Simulation summary

Crystal & Space group & Method & Energy of formation [eV/atom] & experimental value \\
\hline
La2Zr2O7 & Fd-3m & HSEsol & -3.73 & formation enthalpy -4102 kJ/mol (powder, 298 K, high-temperature oxide melt drop solution calorimetry) \\
V$_{3}$Al$_{2}$C & P4$_{1}$32 & r²SCAN & -0.47 & - \\
Co$_{2}$NbGa & Fm$\bar{3}$m & r²SCAN & -0.34 & - \\
calcite-type AlBO3 & R-3c & r²SCAN & -2.96 & - \\
Ti$_{3}$Co$_{4}$Ga & R$\bar{3}$m & r²SCAN & -0.46 & - \\
NbNiB$_{2}$ & Pnma & r²SCAN & -0.67 & - \\
SrCrO$_{4}$ & P2$_{1}$/c & r²SCAN & -2.56 & formation enthalpy -1435 kJ/mol (monoclinic) \\
strontianite (SrCO$_{3}$) & - & HSE06 & -2.37 & formation enthalpy -1220.1 kJ/mol (298 K) \\